Simulation summary

Q: What does HSE06 hybrid DFT give for HfZrN₂S in P3m1?
A: The calculated energy gap is 1.57 eV.

Q: What does r2SCAN meta-GGA give for YZr₂S₄ in C2/m?
A: The V/N is 21.1 Å3/atom.

Q: What does DFT (PBEsol) give for Ca2Mg2Cd in I4/mmm?
A: The V/N is 27.3 Å3/atom.

Task: estimate the r2SCAN, of the electrons alone, at long wavelengths result for NaAuF₄ (sodium tetrafluoroaurate) in P4/mbm.
Answer: optical refractive index 1.551 and birefringence 0.039

Q: What does HSE06 hybrid DFT give for Ag₂Se (silver selenide) in P4/nmm?
A: The V/N is 26.5 Å3/atom.
In experiments on Ag2Se (P212121), the volume is 19.80 Å³/atom (diffraction).

Task: estimate the HSE06 hybrid DFT result for CsNb(PO₄)₂ in C2/m.
Answer: calculated Eg^dir 4.35 eV

Q: What does r2SCAN+rVV10 give for Cs₂TeF₆ in Fm3̄m?
A: The calculated density is 4.42 g cm⁻³ and the cohesive energy per atom is 3.68 eV atom⁻¹.

Task: estimate the HSE06 hybrid DFT result for Ba2NF in Pmmn.
Answer: calculated Eg^dir 1.40 eV